DFT results

Formula & Space group & System & Functional & Remark & Result & observed \\
\hline
SrSe2 & C2/c & Br substituting for Se, 1 in 16 & r2SCAN meta-GGA & - & lattice parameter along the a axis 9.705 Å; unit-cell edge length b 4.747 Å; unit cell dimension c 8.969 Å; mean nearest-neighbor distance d$_{NN}$ of the dopant site 3.066 Å; relative change in volume per atom 0.348 % & - \\
hexagonal SrNi$_2$Al$_9$ & P6/mmm & Cu replacing Ni, substituted fraction x = 1/12 & r²SCAN+rVV10 & - & energy of substitution 1.6 eV & - \\
monoclinic LaSc$_3$Lu$_4$S$_{12}$ & Pm & - & DFT (PBEsol) & - & CBM effective mass 1.43 mₑ & - \\
Ag3Al4 & R-3m & (11-20) surface, 5.9 Å film & DFT (PBEsol) & doubtful: the cells may differ in a second way, such as a distortion that only some of them made, so their differences needn't come from the stated change & γ$_{surf}$ 1.0 J/m² & - \\
tetragonal La$_2$Zn$_7$Ga & P-4m2 & neutral vacant Zn site (site 3 of 5), 30-atom cell, μ$_i$ = μ$_i$(pure element) & HSE06 hybrid DFT & doubtful: it includes the strain energy of another functional's geometry & formation energy E$_f$ 0.9 eV & - \\
MoTe2 & P-6m2 & sheet, 3 layers & TASK & - & CBM depth below vacuum 3.7 eV & MoTe2 (P63/mmc): electron affinity 4.14 eV (film, 5.6 nm, UPS valence edge combined with the Tauc gap) \\
monoclinic Ba$_2$Mg$_6$In & C2/m & (100) surface plane, d$_{slab}$ = 10.6 Å & HISS & doubtful & electronic DOS in a window of about ±0.2 eV centered on the Fermi energy 0.616 states/eV per atom & - \\
tetragonal Ga$_2$AlN$_3$ & P-4m2 & neutral H interstitial, 48-atom cell, μ$_i$ = μ$_i$(pure element) & HSE06 hybrid DFT & doubtful: it includes the strain energy of another functional's geometry & formation energy E$_f$ 3.5 eV & - \\
monoclinic Ti$_3$W$_5$ & C2/m & neutral Ti-on-W antisite (next to 4 Ti and 4 W), in the tungsten-rich limit, using a cell of 24 atoms & r²SCAN+SOC & - & formation energy E$_f$ 0.2 eV & - \\
orthorhombic CoSn$_4$ & Ccce & (010) surface plane, d$_{slab}$ = 17.2 Å & r2SCAN meta-GGA & - & calculated bandgap energy 0.0 eV & - \\
MgYAg6 & C2/m & Pb substituting for Ag (next to 8 Ag, 3 Mg and 1 Y), 16.7% Pb & r2SCAN meta-GGA & - & electronic DOS in a window of about ±0.4 eV centered on the Fermi energy 0.337 states/eV per atom & - \\
Co2AuCuSn4 & P-3m1 & (11-20) surface, 10.1 Å film & DFT (PBEsol) & - & electronic DOS in a window of about ±0.2 eV centered on the Fermi energy 0.705 states/eV per atom & - \\
monoclinic PbCO$_2$Cl & C2/m & B replacing C, substituted fraction x = 1/8 & optB86b-vdW & doubtful: it includes the strain energy of another functional's geometry & energy of substitution -0.7 eV & - \\
MoCuAl4 & P4/mmm & - & r2SCAN meta-GGA & - & electronic DOS in a window of about ±0.2 eV centered on the Fermi energy 0.446 states/eV per atom & - \\
MgCdZnSe3 & Imm2 & - & PBEsol+D3 & - & CBM effective mass 0.11 mₑ & - \\
Fe4Pt3Ni & P4/mmm & - & r2SCAN meta-GGA & - & electronic DOS in a window of about ±0.4 eV centered on the Fermi energy 0.665 states/eV per atom; spin polarization ratio near the Fermi energy -58.17 %; maximum atom-resolved spin moment 3.258 μB & - \\